Computed values

| compound | space group | case | theory | remark | result | measured |
|---|---|---|---|---|---|---|
| MgZnSe2 | P3m1 | (11-20) surface, 6.2 Å film | HSE06+D4 | - | theoretical smallest direct gap 3.426 eV | - |
| CoB | Pnma | Ni substituting for Co, 1 in 16 | r²SCAN | doubtful: it includes the strain energy of another functional's geometry | ΔE_sub 0.02 eV | - |
| CSi | P3m1 | - | PBE+D3(BJ) | - | theoretical maximum gap around the Fermi energy 1.740 eV; theoretical gap between the highest occupied and lowest unoccupied levels 1.740 eV | CSi (4H polytype, P63mc): band gap 3.26 eV |
| C4Hf7N4Ti | Pmm2 | neutral C vacancy defect (next to 4 Hf and 2 Ti), 32-atom cell | PBE | - | DOS within ~0.4 eV of E_F 0.260 states/eV per atom | - |